Simulation summary

Formula & Space group & Theory & Result & lab value \\
\hline
titanium vanadium oxide TiVO$_{4}$ & Cm & r2SCAN+U & density 3.99 g/cm³ & - \\
β-WSnO$_{4}$ & - & r2SCANh & volume 16.6 Å³ per atom & WSnO4 (Pnna): volume 13.65 Å³/atom (diffraction) \\
Rb2HgZn2GeTe6 & P21 & HSE & calculated least direct gap 0.89 eV & - \\
AlSi$_{8}$S & P$\bar{3}$m1 & HSE06+D3 & net magnetic moment 0.00 μB per atom & - \\